Within r2SCAN, Tm3Ir3Ga8 [Immm] is found to have a L* (CIELAB colour) of 76, a CIELAB a* (+ red, − green) of -1, a CIELAB yellow-blue coordinate b* of 2 and a C* value in CIELAB color space of 3.
Within r2SCAN, MnNi14Ga [Amm2] is found to have a minimum nickel–gallium bond distance d_min of 2.46 Å, a minimum Ni–Ni interatomic distance of 2.46 Å and a minimum manganese–nickel bond distance d_min of 2.48 Å.
Within r2SCAN, BaPtCu [P-6m2] is found to have a plasma frequency of 4.06 eV, an rms band velocity at the Fermi level of 6.63 ×10⁵ m/s, a product of resistivity and mean free path of 19.9 ×10⁻¹⁶ Ω m², a smallest principal plasma frequency of 2.65 eV, an ωp,max of 4.61 eV and a figure of merit ρλ along the optimal transport axis of 15.0 ×10⁻¹⁶ Ω m².
Within r²SCAN+rVV10, Bi2ZnF12 [P-1] is found to have a stiffness matrix element C44 of 20.7 GPa, a stiffness matrix element C55 of 22.4 GPa, a stiffness matrix element C66 of 17.6 GPa, a stiffness matrix element C14 of -5.2 GPa, a stiffness matrix element C15 of -2.3 GPa and a stiffness matrix element C16 of 3.3 GPa.
CeFe4B4 [P4_2/n] was studied in r2SCAN, where its ⟨V_Bader⟩(Ce) equals 17.8 Å³, its ⟨V_Bader⟩(Fe) equals 10.2 Å³ and its ⟨V_Bader⟩(B) equals 9.1 Å³.
Within r2SCAN, Mg2RhIrSn4 [Amm2] is found to have a minimum rhodium–tin bond distance d_min of 2.72 Å, a minimum iridium–tin bond distance d_min of 2.73 Å, a minimum magnesium–rhodium bond distance d_min of 2.80 Å and a minimum magnesium–iridium bond distance d_min of 2.81 Å.
Ni15RhGe4 [P4/mmm] was studied in r2SCAN, where its plasma frequency equals 2.33 eV, its rms band velocity at the Fermi level equals 1.85 ×10⁵ m/s, its product of resistivity and mean free path equals 20.7 ×10⁻¹⁶ Ω m², its smallest principal plasma frequency equals 1.65 eV, its ωp,max equals 2.60 eV and its figure of merit ρλ along the optimal transport axis equals 16.9 ×10⁻¹⁶ Ω m².
RbUI4 [C2/m] was studied in r²SCAN+rVV10 shifted to the HSE06 gap, where its long-wavelength index of refraction equals 1.92, its high-frequency relative permittivity equals 3.67, its optical constant n at 589 nm equals 2.22, its long-wavelength refractive-index anisotropy equals 0.071, its birefringence at 589 nm equals 0.632 and its photon energy at which the direct absorption coefficient reaches 1 μm⁻¹ equals 2.12 eV.
Within r2SCAN, YRu2SiC [Cmcm] is found to have a density of electronic states at εF of 0.45 per eV per atom.
Within r2SCAN, Hf2AuAl2 [C2/m] is found to have a Hf 5d electron count per atom (filled states) of 3.1, a mean energy of the filled hafnium 5d states measured from the Fermi level of -1.91 eV, an Au 5d electron count per atom (filled states) of 9.5, a mean energy of the filled gold 5d states measured from the Fermi level of -5.91 eV, an Al 3p electron count per atom (filled states) of 2.5 and a mean energy of the filled aluminum 3p states measured from the Fermi level of -3.01 eV.
La2GdMg3Rh2Pt [Amm2] was studied in r2SCAN, where its volume magnetization μ0M equals 0.43 T and its degree of spin polarisation at the Fermi energy equals 5 %.
Within r2SCAN, CrRh5Zn4 [P4/mmm] is found to have a worst-axis resistivity scaling figure of merit ρ0 × λ of 15.7 ×10⁻¹⁶ Ω m².
Within r2SCAN, Ti4C3As [P63/mmc] is found to have a Bader partial charge averaged over Ti sites of 1.70 e, a Bader partial charge averaged over C sites of -1.89 e and a Bader partial charge averaged over As sites of -1.12 e.
ordered Hf0.5Zr1.5Ni [Fmm2] was studied in r2SCAN, where its stiffness matrix element C44 equals 15.1 GPa, its stiffness matrix element C55 equals 34.1 GPa and its stiffness matrix element C66 equals 18.4 GPa.
LiCd2AlTe4 [I-4] was studied in r²SCAN+rVV10, where its EFG tensor eigenvalue Vzz for Li equals -0.025 ×10²¹ V/m², its electric field gradient asymmetry η at the lithium nucleus equals 0.00, its size of the Li NMR quadrupolar coupling CQ equals 0.025 MHz, its highest zero-field quadrupole resonance frequency of the Li nuclei equals 0.012 MHz, its EFG tensor eigenvalue Vzz for Al equals -0.128 ×10²¹ V/m² and its electric field gradient asymmetry η at the aluminum nucleus equals 0.00.
K3SmAc2S6 [C2/m] was studied in r²SCAN+rVV10, where its formation energy equals -2.17 eV/atom.
Y2Rh3ZnSi4 [P-4m2] was studied in r2SCAN, where its volume-specific absorption cross-section σ_abs/V of a small sphere in H₂O (400–700 nm) equals 23 μm²/μm³ and its volume-specific absorption cross-section σ_abs/V of a small sphere in H₂O (700–1350 nm) equals 6.0 μm²/μm³.
Within r²SCAN+rVV10, C26H40FeN2O2 [P-1] is found to have an effective mass mn* for electrons 13° away from the c axis of 8.8 m_e and a conduction-band effective mass at 9° from the a axis of 21 m_e.
Within r2SCAN, CrFe3Rh6 [P2_1/m] is found to have a density of electronic states at εF of 0.75 per eV per atom.
Within r²SCAN+rVV10, BaGd2Te4 [Pnma] is found to have a rate of change of the band gap with pressure of -71.2 meV/GPa, a computed change in band gap per unit volumetric strain of 3.02 eV, a computed hydrostatic deformation potential of the lowest direct gap (dE/d ln V) of 3.02 eV, a volume scaling exponent of the magnetic moment of 0.01 and a bulk modulus of 42.4 GPa.
Within r2SCAN, Sc4CuAg3 [P4/mmm] is found to have an EFG tensor eigenvalue Vzz for Cu of 0.68 ×10²¹ V/m², an electric field gradient asymmetry η at the copper nucleus of 0.00, a size of the Cu NMR quadrupolar coupling CQ of 3.60 MHz and a highest zero-field quadrupole resonance frequency of the Cu nuclei of 1.80 MHz.
Ca8AuBi5 [I-4] was studied in r²SCAN+rVV10, where its energy offset between the first and second valence bands equals 0.00 eV.
CaYSn2 [Pmc2_1] was studied in r2SCAN, where its ⟨V_Bader⟩(Ca) equals 15.3 Å³, its ⟨V_Bader⟩(Y) equals 19.6 Å³ and its ⟨V_Bader⟩(Sn) equals 39.8 Å³.
Sr2LaSi4 [Immm] was studied in r2SCAN, where its volume-specific absorption cross-section σ_abs/V of a small sphere in H₂O (400–700 nm) equals 15 μm²/μm³ and its volume-specific absorption cross-section σ_abs/V of a small sphere in H₂O (700–1350 nm) equals 9.0 μm²/μm³.
Within r2SCAN, Mg6NiPt5 [Cmmm] is found to have a Ni 3d electron count per atom (filled states) of 9.1, a mean energy of the filled nickel 3d states measured from the Fermi level of -1.36 eV, a Pt 5d electron count per atom (filled states) of 9.4 and a mean energy of the filled platinum 5d states measured from the Fermi level of -3.34 eV.
Within r2SCAN, Ba3Pd4Zn2 [C2/m] is found to have a reflectance at 450 nm of 45 %, a reflectance at 550 nm of 43 %, a reflectance at 633 nm of 47 % and a reflectance at 650 nm of 49 %.
Within r2SCAN, CaNi2RhGa4 [R-3m] is found to have a worst-axis resistivity scaling figure of merit ρ0 × λ of 38.5 ×10⁻¹⁶ Ω m².
Within r2SCAN, caesium niobate [P-1] is found to have a volume of 19.1 A^3/atom. Experiment gives CsNbO3 (P21/c) a volume of 18.67 Å³/atom (diffraction).
Rh2TaAl [I4/mmm] was studied in r2SCAN, where its worst-axis resistivity scaling figure of merit ρ0 × λ equals 29.1 ×10⁻¹⁶ Ω m².
Within r²SCAN+U+rVV10, KBiMn2Cl8 [P-1] is found to have a formation energy of -1.52 eV/atom.
Fe2Pd8Sn [C2/m] was studied in r2SCAN, where its density of electronic states at εF equals 0.51 per eV per atom.
UV3O10 [P-1] was studied in r²SCAN+U, where its stiffness matrix element C44 equals 40.6 GPa, its stiffness matrix element C55 equals 38.9 GPa, its stiffness matrix element C66 equals 86.4 GPa, its stiffness matrix element C14 equals 0.4 GPa, its stiffness matrix element C15 equals 6.0 GPa and its stiffness matrix element C16 equals 5.5 GPa.